According to r²SCAN, Ho2O3 (Ia-3) (window: 120 400) has a wavenumber of the most intense Raman band in the 120–400 cm⁻¹ region of 387 cm^-1, a dS/dΩ of the strongest Raman line within 120–400 cm⁻¹ of 119.1 10⁻⁹ per cm and steradian, a combined scattering efficiency of all Raman peaks from 120 to 400 cm⁻¹ (longitudinal optical phonons omitted) of 145.6 10⁻⁹ per cm and steradian, an integrated intensity of the strongest Raman peak between 120 and 400 cm⁻¹ relative to the whole spectrum of 67 % and a maximum zone-center phonon frequency without the nonanalytic correction of 602 cm^-1. Experimentally, it has a highest zone-centre phonon of 590 cm⁻¹ (powder, Raman).
According to r²SCAN, GaSm3O6 (#36) (remark: with a line 88% as strong at 336 cm⁻¹) has a wavenumber of the most intense Raman band in the 120–400 cm⁻¹ region of 234 cm^-1.
At the r2SCAN+rVV10 level, cadmium selenite (#62) (remark: with a line 75% as strong at 280 cm⁻¹) shows a wavenumber of the most intense Raman band in the 120–400 cm⁻¹ region of 206 cm^-1.
At the PBEsol level, SnTi3O8 (#3) (window: 120 400) shows a wavenumber of the most intense Raman band in the 120–400 cm⁻¹ region of 307 cm^-1, a dS/dΩ of the strongest Raman line within 120–400 cm⁻¹ of 477.1 10⁻⁹ per cm and steradian, a combined scattering efficiency of all Raman peaks from 120 to 400 cm⁻¹ (longitudinal optical phonons omitted) of 1989.0 10⁻⁹ per cm and steradian, an integrated intensity of the strongest Raman peak between 120 and 400 cm⁻¹ relative to the whole spectrum of 13 % and a maximum zone-center phonon frequency without the nonanalytic correction of 784 cm^-1.
According to r²SCAN, ScHo3O6 (#148) (remark: with a line 71% as strong at 282 cm⁻¹) has a wavenumber of the most intense Raman band in the 120–400 cm⁻¹ region of 351 cm^-1.
At the r²SCAN level, LiErO2 (P21/c) (remark: with a line 99% as strong at 396 cm⁻¹) shows a wavenumber of the most intense Raman band in the 120–400 cm⁻¹ region of 185 cm^-1.
At the r²SCAN level, ordered Mg0.2Hg0.4Cd0.4Te (#8) (window: 120 400) (remark: with a line 95% as strong at 128 cm⁻¹) shows a wavenumber of the most intense Raman band in the 120–400 cm⁻¹ region of 150 cm^-1.